[VASP (PBEsol)] sodium-doped CdTe with a dopant concentration of 10^18 cm⁻³, grown at 600 °C and anion share 1: common logarithm of the number of holes per cubic centimeter = 17.86
[VASP (r2SCAN)] Ga-doped Si (1×10¹⁶ cm⁻³) under a strain of +0.6% (remark: the next with an even envelope): ΔE to the next level = 30.4 meV
[r2SCAN+rVV10] Li3(TeO3)(OH) in P2_1/m, monoclinic: cell volume per atom = 11.3 Å³/atom; vs experiment: volume 11.85 Å³/atom (293 K, diffraction)
[r2SCAN] MgPtBi in F-43m, cubic: ρ_calc = 10.53 g cm⁻³, atomisation energy per atom = 3.83 eV per atom, Fermi-level density of states = 0.37 per eV per atom
[r2SCAN] In3I2Br in Cmcm, orthorhombic: ΔEf = -0.61 eV per atom
[r2SCAN] DyRuSi(001) slab in P4/nmm, tetragonal: γ_surf = 0.79 J/m²
[r2SCAN] Ba2Sc2Cu13 in P3m1, trigonal: ρ_calc = 5.86 g cm⁻³, decomposition energy ΔEd (compound minus competing phases) = 47 meV atom⁻¹, atomisation energy per atom = 3.77 eV per atom, Fermi-level density of states = 0.78 per eV per atom
[r2SCAN] Cu5Zn6S9 in P3m1, trigonal: cell volume per atom = 17.8 Å³/atom